| formula | symmetry | case | functional | result | experiment |
|---|---|---|---|---|---|
| monoclinic tin gallium sulfide SnGa4S7 | No. 7 | -2% (001) biaxial strain | r²SCAN | cell length a 7.157 Å; unit-cell edge length b 6.281 Å; c 12.57 Å; ρ 3.799 g cm⁻³; ⟨dNN⟩ 2.284 Å; shortest Ga–X distance (X in the first shell) 2.222 Å | SnGa4S7 (Pc): a = 7.269, b = 6.361, c = 12.408 Å (293 K, X-ray diffraction, on the paper's own axes); unstrained SnGa4S7 (monoclinic, Pc): density = 3.757 g/cm³ (calculated from X-ray cell) |
| Ti2Rh4Ni2B | I4/mmm | -1% uniaxial strain along [110] | r²SCAN | cell length a 5.530 Å; c 7.400 Å; ρ 9.329 g cm⁻³; ⟨dNN⟩ 2.133 Å; shortest Ti–X distance (X in the first shell) 2.682 Å; longest Ti–neighbour distance in the first coordination sphere 2.766 Å | - |
| NbSe2Cl2 | - | two-dimensional (2D) nanosheet, uniaxially strained in-plane by -1%, normal to a shortest lattice vector | HSE | cell length a 6.405 Å; unit-cell edge length b 11.27 Å; ⟨dNN⟩ 2.464 Å; thickness d from the bottommost to the topmost atom 4.340 Å; shortest Nb–X distance (X in the first shell) 2.595 Å; longest Nb–neighbour distance in the first coordination sphere 2.914 Å | - |
| Hf4Ru5Zn | P4/mmm | at 5 GPa | r²SCAN | cell length a 3.191 Å; c 15.50 Å; ρ 13.51 g cm⁻³; ⟨dNN⟩ 2.712 Å; shortest Zn–X distance (X in the first shell) 2.654 Å; longest Zn–neighbour distance in the first coordination sphere 3.191 Å | - |
| rhombohedral CdAl4Sb4S | No. 160 | - | HSE | cell length a 4.338 Å; c 52.72 Å; ρ 4.288 g cm⁻³; ⟨dNN⟩ 2.583 Å | - |
| 3R-GaSe | - | P = 4.5 GPa | HSE06+D3 | cell length a 3.678 Å; c 22.73 Å; ρ 5.564 g cm⁻³; ⟨dNN⟩ 2.413 Å; shortest Se–X distance (X in the first shell) 2.420 Å; longest Se–neighbour distance in the first coordination sphere 2.422 Å | GaSe (phase not stated) at ambient pressure: density = 5.03 g/cm³ (298 K); GaSe (γ, R3m) at ambient pressure: a = 3.755, c = 23.92 Å |
| rhombohedral LaFCl2 | No. 160 | - | HSE06+D3 | cell length a 4.160 Å; c 19.62 Å; ρ 3.876 g cm⁻³; ⟨dNN⟩ 2.692 Å; shortest Cl–X distance (X in the first shell) 2.982 Å; longest Cl–neighbour distance in the first coordination sphere 2.984 Å | - |
| tetragonal Ni5GeSi | No. 123 | +1% (110) biaxial strain | r²SCAN | cell length a 3.623 Å; c 6.196 Å; ρ 8.050 g cm⁻³; ⟨dNN⟩ 2.338 Å; shortest Ni–X distance (X in the first shell) 2.271 Å; longest Ni–neighbour distance in the first coordination sphere 2.741 Å | - |
| tetragonal Sc-V-Ga compound ScV2Ga4 | No. 139 | - | r²SCAN | cell length a 6.448 Å; c 5.152 Å; ρ 6.601 g cm⁻³; ⟨dNN⟩ 2.596 Å | a = 6.432, c = 5.216 Å (experimental value quoted from Grin et al.) |
| tetragonal YAlO2S | No. 99 | - | HSE | cell length a 3.643 Å; c 5.464 Å; ρ 4.122 g cm⁻³; ⟨dNN⟩ 2.046 Å; shortest Al–X distance (X in the first shell) 1.895 Å; longest Al–neighbour distance in the first coordination sphere 1.895 Å | - |
| AuCu2GaS4 | I-42m | +2% biaxial strain in the (001) plane | r²SCAN | cell length a 5.507 Å; c 10.17 Å; ρ 5.623 g cm⁻³; ⟨dNN⟩ 2.306 Å; ε⊥ (normal to the (001) plane) -3.021 % | - |
| AlN | F-43m | at 9 GPa | HSE | cell length a 4.308 Å; ρ 3.405 g cm⁻³; ⟨dNN⟩ 1.865 Å; shortest Al–X distance (X in the first shell) 1.865 Å; longest Al–neighbour distance in the first coordination sphere 1.865 Å; ΔV/V -3.834 % | AlN (phase not stated) at ambient pressure: density = 3.26 g/cm³ (298 K, hexagonal); AlN (zincblende, F-43m) at ambient pressure: a = 4.38 Å |